Computed values

r2SCAN+rVV10 predicts that AgBi<sub>2</sub>F<sub>12</sub> (space group No. 2) (remark: the magnetic order is undecided) has a largest atomic magnetic moment of 0.61 μB and a magnetisation μ<sub>0M</sub> of 0.05 T.

DFT (PBEsol) gives CaMn<sub>4</sub>Al<sub>8</sub> (space group No. 139) a largest atomic magnetic moment of 1.46 μB, a magnetisation μ<sub>0M</sub> of 0.00 T, a Fermi-level spin polarization magnitude of 0.00 % and an energy of the lowest non-ferromagnetic order relative to the ferromagnetic state of -62 meV per magnetic atom.

r2SCAN meta-GGA predicts that ScMn<sub>6</sub>AlGe<sub>5</sub> (space group No. 187) has a largest atomic magnetic moment of 3.05 μB, a magnetisation μ<sub>0M</sub> of 0.00 T, a Fermi-level spin polarization magnitude of 0.00 % and an energy of the lowest non-ferromagnetic order relative to the ferromagnetic state of -8.3 meV per magnetic atom.

r2SCAN meta-GGA gives Heusler Co<sub>2</sub>TiAl a largest atomic magnetic moment of 1.11 μB, a magnetisation μ<sub>0M</sub> of 0.00 T, a Fermi-level spin polarization magnitude of 0.00 % and an energy of the lowest non-ferromagnetic order relative to the ferromagnetic state of -23 meV per magnetic atom. When it is measured, the ordered moment is 0.35 μB (for Co) and the saturation moment per atom is 0.175 μB (L2_1).

r2SCAN meta-GGA predicts that Fe<sub>3</sub>Cd<sub>2</sub> (space group No. 166) has a largest atomic magnetic moment of 2.84 μB, a magnetisation μ<sub>0M</sub> of 0.00 T, a Fermi-level spin polarization magnitude of 0.00 % and an energy of the lowest non-ferromagnetic order relative to the ferromagnetic state of -5 meV per magnetic atom.

r2SCAN+U gives KNi<sub>3</sub>(PO<sub>4</sub>)(P<sub>2</sub>O<sub>7</sub>) (space group No. 14) (remark: the magnetic order is undecided) a largest atomic magnetic moment of 1.75 μB, a magnetisation μ<sub>0M</sub> of 0.00 T and an energy of the lowest non-ferromagnetic order relative to the ferromagnetic state of -1 meV per magnetic atom.

r2SCAN meta-GGA gives Fe<sub>6</sub>Zn<sub>5</sub> (space group No. 12) a largest atomic magnetic moment of 2.83 μB, a magnetisation μ<sub>0M</sub> of 1.24 T, a Fermi-level spin polarization magnitude of 38 % and an energy of the lowest non-ferromagnetic order relative to the ferromagnetic state of 58 meV per magnetic atom.

r2SCAN meta-GGA predicts that MnBe2 (space group P63/mmc) has a largest atomic magnetic moment of 3.08 μB, a magnetisation μ<sub>0M</sub> of 0.00 T, a Fermi-level spin polarization magnitude of 0.00 % and an energy of the lowest non-ferromagnetic order relative to the ferromagnetic state of -226 meV per magnetic atom.

r2SCAN meta-GGA gives Eu<sub>3</sub>Pd<sub>3</sub>ZnAs<sub>4</sub> (space group No. 47) a largest atomic magnetic moment of 6.77 μB, a magnetisation μ<sub>0M</sub> of 0.00 T, a Fermi-level spin polarization magnitude of 0.00 % and an energy of the lowest non-ferromagnetic order relative to the ferromagnetic state of -5 meV per magnetic atom.

r2SCAN meta-GGA predicts that Co<sub>8</sub>Ir (space group No. 139) has a largest atomic magnetic moment of 2.01 μB, a magnetisation μ<sub>0M</sub> of 1.83 T, a Fermi-level spin polarization magnitude of 58 % and an energy of the lowest non-ferromagnetic order relative to the ferromagnetic state of 215 meV per magnetic atom.

r2SCAN meta-GGA gives Zn<sub>3</sub>MnSe<sub>4</sub> (space group No. 215) a largest atomic magnetic moment of 4.28 μB, a magnetisation μ<sub>0M</sub> of 0.00 T and an energy of the lowest non-ferromagnetic order relative to the ferromagnetic state of -10 meV per magnetic atom.

r2SCAN meta-GGA gives Cu2MnSn (space group Fm-3m) a largest atomic magnetic moment of 3.98 μB, a magnetisation μ<sub>0M</sub> of 0.81 T, a Fermi-level spin polarization magnitude of 21 % and an energy of the lowest non-ferromagnetic order relative to the ferromagnetic state of 102 meV per magnetic atom. As measured, it has an ordered moment of 4.1 μB (Heusler, for Mn) and a saturation moment per atom of 1.02 μB.

r2SCAN+U predicts that SnV<sub>3</sub>O<sub>8</sub> (space group No. 1) has a largest atomic magnetic moment of 0.85 μB, a magnetisation μ<sub>0M</sub> of 0.28 T and an energy of the lowest non-ferromagnetic order relative to the ferromagnetic state of 5 meV per magnetic atom.

r2SCAN+U gives NiAsO3 (space group P-31m) a largest atomic magnetic moment of 1.70 μB, a magnetisation μ<sub>0M</sub> of 0.00 T and an energy of the lowest non-ferromagnetic order relative to the ferromagnetic state of -11 meV per magnetic atom.

r2SCAN meta-GGA gives Sr<sub>3</sub>NiNb<sub>2</sub>O<sub>9</sub> (space group No. 164) a largest atomic magnetic moment of 1.66 μB, a magnetisation μ<sub>0M</sub> of 0.00 T and an energy of the lowest non-ferromagnetic order relative to the ferromagnetic state of -4 meV per magnetic atom.

r2SCAN meta-GGA gives LaThCo4 (space group R3m) a largest atomic magnetic moment of 1.56 μB, a magnetisation μ<sub>0M</sub> of 0.00 T and a Fermi-level spin polarization magnitude of 0.00 %.

r2SCAN meta-GGA predicts that Ta<sub>2</sub>Cr<sub>3</sub>B<sub>4</sub> (space group No. 12) has a largest atomic magnetic moment of 1.38 μB, a magnetisation μ<sub>0M</sub> of 0.00 T, a Fermi-level spin polarization magnitude of 0.00 % and an energy of the lowest non-ferromagnetic order relative to the ferromagnetic state of -22 meV per magnetic atom.

HSE06 hybrid DFT gives Ca<sub>2</sub>BiMnO<sub>6</sub> (space group No. 14) a largest atomic magnetic moment of 3.30 μB, a magnetisation μ<sub>0M</sub> of 0.00 T and an energy of the lowest non-ferromagnetic order relative to the ferromagnetic state of -12 meV per magnetic atom.

r2SCAN+U gives La<sub>2</sub>Mo<sub>2</sub>O<sub>7</sub> (space group No. 58) a largest atomic magnetic moment of 0.85 μB, a magnetisation μ<sub>0M</sub> of 0.00 T and an energy of the lowest non-ferromagnetic order relative to the ferromagnetic state of -181 meV per magnetic atom.

r2SCAN meta-GGA gives Fe<sub>3</sub>Ni<sub>8</sub> (space group No. 12) a largest atomic magnetic moment of 3.12 μB, a magnetisation μ<sub>0M</sub> of 1.41 T, a Fermi-level spin polarization magnitude of 66 % and an energy of the lowest non-ferromagnetic order relative to the ferromagnetic state of 39 meV per magnetic atom.

DFT (PBEsol) gives MnPd<sub>3</sub>Zn<sub>12</sub> (space group No. 123) a largest atomic magnetic moment of 2.74 μB, a magnetisation μ<sub>0M</sub> of 0.14 T, a Fermi-level spin polarization magnitude of 4 % and an energy of the lowest non-ferromagnetic order relative to the ferromagnetic state of 14 meV per magnetic atom.

r2SCAN meta-GGA predicts that Sr<sub>2</sub>Ni<sub>8</sub>P (space group No. 38) (remark: the magnetic order is undecided) has a largest atomic magnetic moment of 0.59 μB, a magnetisation μ<sub>0M</sub> of 0.17 T, a Fermi-level spin polarization magnitude of 37 % and an energy of the lowest non-ferromagnetic order relative to the ferromagnetic state of 1 meV per magnetic atom.

r2SCAN meta-GGA gives La<sub>5</sub>Ti<sub>2</sub>O<sub>12</sub> (space group No. 12) (remark: the magnetic order is undecided) a largest atomic magnetic moment of 0.11 μB, a magnetisation μ<sub>0M</sub> of 0.04 T, a Fermi-level spin polarization magnitude of 92 % and an energy of the lowest non-ferromagnetic order relative to the ferromagnetic state of 3 meV per magnetic atom.

r2SCAN+U gives Fe<sub>9</sub>O<sub>10</sub> (space group No. 2) a largest atomic magnetic moment of 3.93 μB, a magnetisation μ<sub>0M</sub> of 0.35 T and an energy of the lowest non-ferromagnetic order relative to the ferromagnetic state of -45 meV per magnetic atom. Measurements on Fe0.9O (alloy, Fm-3m) find a saturation magnetisation of 0.251 T (298 K, anomalous ferromagnetic-like off-stoichiometric sputtered film, antiferromagnetic in bulk, SQUID magnetometry).

r2SCAN+rVV10 predicts that Ba<sub>2</sub>NdRuO<sub>6</sub> (space group No. 12) (remark: 4f moments left out) has a largest atomic magnetic moment of 1.59 μB, a magnetisation μ<sub>0M</sub> of 0.00 T and an energy of the lowest non-ferromagnetic order relative to the ferromagnetic state of -42 meV per magnetic atom. When Ba2NdRuO6 (P21/c) is measured, the ordered moment is 2.3 μB (powder, for Nd, 7 K, neutron diffraction).

r2SCAN+U gives 12R-Rb2LiFeF6 (space group R-3m) (remark: the magnetic order is undecided) a largest atomic magnetic moment of 4.11 μB, a magnetisation μ<sub>0M</sub> of 0.00 T and an energy of the lowest non-ferromagnetic order relative to the ferromagnetic state of 0.0 meV per magnetic atom.

HSE06 hybrid DFT predicts that CuMn<sub>2</sub>Ti<sub>3</sub>(PO<sub>4</sub>)<sub>6</sub> (space group No. 1) (remark: the magnetic order is undecided) has a largest atomic magnetic moment of 4.34 μB and a magnetisation μ<sub>0M</sub> of 0.24 T.

r2SCANh predicts that VMo<sub>2</sub>O<sub>6</sub> (space group No. 136) has a largest atomic magnetic moment of 1.42 μB and a magnetisation μ<sub>0M</sub> of 0.37 T.

r2SCAN+U gives MnCrF<sub>5</sub> (space group No. 15) (remark: the magnetic order is undecided) a largest atomic magnetic moment of 4.18 μB, a magnetisation μ<sub>0M</sub> of 1.03 T and an energy of the lowest non-ferromagnetic order relative to the ferromagnetic state of 0.0 meV per magnetic atom.

r2SCAN meta-GGA gives CuVO<sub>3</sub> (space group No. 204) a largest atomic magnetic moment of 0.54 μB, a magnetisation μ<sub>0M</sub> of 0.00 T and a Fermi-level spin polarization magnitude of 100 %.

r2SCAN+U+rVV10 predicts that CrOF (space group No. 59) has a largest atomic magnetic moment of 2.45 μB, a magnetisation μ<sub>0M</sub> of 0.00 T and an energy of the lowest non-ferromagnetic order relative to the ferromagnetic state of -1 meV per magnetic atom.

r2SCAN meta-GGA gives zircon-type ErCrO<sub>4</sub> (remark: 4f moments left out) a largest atomic magnetic moment of 0.81 μB, a magnetisation μ<sub>0M</sub> of 0.15 T and an energy of the lowest non-ferromagnetic order relative to the ferromagnetic state of 17 meV per magnetic atom.